Calculated properties

crystal, symmetry, case, expt., method, result
beta-O2Pb, -, -0.75% [100] uniaxial strain, unstrained O2Pb (P42/mnm): volume = 13.88 Å³/atom (diffraction), B3LYP, atomic volume 14.4 Å3/atom
AgCu, P4/nmm, -, -, r2SCAN+D4, DOS within ~0.2 eV of E_F 0.269 states/eV per atom
CoMo2Ti3, P4/mmm, -, -, PET-OMat-S (machine-learned potential), lowest zone-center optical phonon frequency (negative if imaginary) 77.58 cm⁻¹
S2Te2WZr, P3m1, -, -, rVV10, atomic volume 24.5 Å3/atom